HfTa$_3$Pd$_2$Si$_4$ (Cm)
functional: PBEsol
longitudinal speed of sound in a polycrystal: 5.633 km/s
transverse speed of sound in a polycrystal: 3.171 km/s
elastic Debye temperature: 424.4 K

NaLi$_2$P (Fm$\bar{3}$m)
functional: PET-OMat-S (machine-learned potential)
longitudinal speed of sound in a polycrystal: 6.360 km/s
transverse speed of sound in a polycrystal: 3.788 km/s
elastic Debye temperature: 503.8 K

Ti$_2$MoRu (Fm$\bar{3}$m)
functional: PET-OMAD-S (machine-learned potential)
longitudinal speed of sound in a polycrystal: 5.593 km/s
transverse speed of sound in a polycrystal: 2.572 km/s
elastic Debye temperature: 352.8 K

Sr3CaS3O (Amm2)
functional: PBEsol
longitudinal speed of sound in a polycrystal: 4.617 km/s
transverse speed of sound in a polycrystal: 2.808 km/s
elastic Debye temperature: 321.1 K

ZrNbVN3 (Cm)
functional: PBEsol
longitudinal speed of sound in a polycrystal: 8.429 km/s
transverse speed of sound in a polycrystal: 4.838 km/s
elastic Debye temperature: 732.6 K

Sc$_3$Ag$_2$Ir (P$\bar{3}$m1)
functional: PBEsol
longitudinal speed of sound in a polycrystal: 4.516 km/s
transverse speed of sound in a polycrystal: 2.150 km/s
elastic Debye temperature: 274.1 K

Rb$_3$VO$_4$ (P$\bar{4}$3m)
functional: PET-OMat-S (machine-learned potential)
longitudinal speed of sound in a polycrystal: 3.568 km/s
transverse speed of sound in a polycrystal: 1.615 km/s
elastic Debye temperature: 189.0 K

V$_3$Si$_2$Ge$_4$ (C2)
functional: PBEsol
longitudinal speed of sound in a polycrystal: 7.010 km/s
transverse speed of sound in a polycrystal: 4.351 km/s
elastic Debye temperature: 598.1 K

Sr$_2$Al$_3$Ge (Pmm2)
functional: PBEsol
longitudinal speed of sound in a polycrystal: 5.202 km/s
transverse speed of sound in a polycrystal: 3.210 km/s
elastic Debye temperature: 355.6 K

NaLiS (F$\bar{4}$3m)
functional: PET-OMAD-S (machine-learned potential)
longitudinal speed of sound in a polycrystal: 5.772 km/s
transverse speed of sound in a polycrystal: 2.547 km/s
elastic Debye temperature: 318.7 K

HfMn$_3$CuZn (R3m)
functional: PBEsol
longitudinal speed of sound in a polycrystal: 5.491 km/s
transverse speed of sound in a polycrystal: 2.833 km/s
elastic Debye temperature: 404.4 K

Mg$_2$Cd$_2$Zn$_2$Te$_5$Se (C2)
functional: HSE06
longitudinal speed of sound in a polycrystal: 3.636 km/s
transverse speed of sound in a polycrystal: 1.854 km/s
elastic Debye temperature: 196.0 K

rock salt BaTe (Fm$\bar{3}$m)
functional: PBEsol
longitudinal speed of sound in a polycrystal: 3.271 km/s
transverse speed of sound in a polycrystal: 1.847 km/s
elastic Debye temperature: 176.0 K

Ba2CaSi6 (R-3)
functional: PBEsol
longitudinal speed of sound in a polycrystal: 5.375 km/s
transverse speed of sound in a polycrystal: 3.153 km/s
elastic Debye temperature: 363.4 K

Ga$_3$AlP$_2$N$_2$ (Pmm2)
functional: PBEsol
longitudinal speed of sound in a polycrystal: 6.811 km/s
transverse speed of sound in a polycrystal: 3.816 km/s
elastic Debye temperature: 510.1 K

Mo3Cu (Pm-3n)
functional: EAM (force field)
longitudinal speed of sound in a polycrystal: 5.881 km/s
transverse speed of sound in a polycrystal: 3.190 km/s
elastic Debye temperature: 425.1 K

SnPtO$_4$ (Fdd2)
functional: PBEsol
longitudinal speed of sound in a polycrystal: 4.575 km/s
transverse speed of sound in a polycrystal: 2.879 km/s
elastic Debye temperature: 418.2 K

Co$_5$Al$_3$ (Im$\bar{3}$m)
functional: EAM (force field)
longitudinal speed of sound in a polycrystal: 5.969 km/s
transverse speed of sound in a polycrystal: 2.777 km/s
elastic Debye temperature: 401.1 K

HfScZn$_2$ (Fm$\bar{3}$m)
functional: PET-OMAD-S (machine-learned potential)
longitudinal speed of sound in a polycrystal: 4.334 km/s
transverse speed of sound in a polycrystal: 2.331 km/s
elastic Debye temperature: 297.8 K

TiNb$_2$Mo (Fm$\bar{3}$m)
functional: PET-OMAD-S (machine-learned potential)
longitudinal speed of sound in a polycrystal: 4.931 km/s
transverse speed of sound in a polycrystal: 1.972 km/s
elastic Debye temperature: 261.6 K
experimental value: TiNb2Mo (alloy, Im-3m): Debye temperature = 322 K (calorimetric, T^3 term of low-temperature heat capacity)

rock-salt SrSe (Fm-3m)
functional: PBEsol
longitudinal speed of sound in a polycrystal: 4.264 km/s
transverse speed of sound in a polycrystal: 2.508 km/s
elastic Debye temperature: 267.2 K

Pt7Ga (Fm-3m)
functional: PBEsol
longitudinal speed of sound in a polycrystal: 4.255 km/s
transverse speed of sound in a polycrystal: 1.873 km/s
elastic Debye temperature: 255.8 K

ScBiAl2O6 (R3)
functional: PBEsol
longitudinal speed of sound in a polycrystal: 6.779 km/s
transverse speed of sound in a polycrystal: 3.858 km/s
elastic Debye temperature: 585.3 K

CoSc$_3$N (Pm$\bar{3}$m)
functional: PET-OMat-S (machine-learned potential)
longitudinal speed of sound in a polycrystal: 6.367 km/s
transverse speed of sound in a polycrystal: 3.441 km/s
elastic Debye temperature: 450.1 K

FeWB4 (Immm)
functional: PBEsol
longitudinal speed of sound in a polycrystal: 6.962 km/s
transverse speed of sound in a polycrystal: 3.673 km/s
elastic Debye temperature: 606.5 K

Na$_3$Ba$_2$CaP$_2$Sb (Amm2)
functional: PBEsol
longitudinal speed of sound in a polycrystal: 4.252 km/s
transverse speed of sound in a polycrystal: 2.555 km/s
elastic Debye temperature: 278.4 K

In$_4$AlGaP$_2$Sb$_4$ (P1)
functional: PET-OMat-S (machine-learned potential)
longitudinal speed of sound in a polycrystal: 4.022 km/s
transverse speed of sound in a polycrystal: 2.256 km/s
elastic Debye temperature: 238.8 K

NiPd$_2$Pt$_3$Sb$_6$ (R$\bar{3}$)
functional: PBEsol
longitudinal speed of sound in a polycrystal: 4.016 km/s
transverse speed of sound in a polycrystal: 1.790 km/s
elastic Debye temperature: 222.0 K

LaTiNi$_2$ (Amm2)
functional: PBEsol
longitudinal speed of sound in a polycrystal: 3.777 km/s
transverse speed of sound in a polycrystal: 1.644 km/s
elastic Debye temperature: 213.0 K

Au$_4$Mg$_3$In$_5$ (P$\bar{4}$3m)
functional: PET-OMat-S (machine-learned potential)
longitudinal speed of sound in a polycrystal: 2.870 km/s
transverse speed of sound in a polycrystal: 0.800 km/s
elastic Debye temperature: 94.86 K

B2 RhY
functional: PET-OMAD-S (machine-learned potential)
longitudinal speed of sound in a polycrystal: 4.295 km/s
transverse speed of sound in a polycrystal: 1.948 km/s
elastic Debye temperature: 243.8 K

Mg2CoZnCu2 (C2/m)
functional: HSE06
longitudinal speed of sound in a polycrystal: 5.131 km/s
transverse speed of sound in a polycrystal: 2.682 km/s
elastic Debye temperature: 367.4 K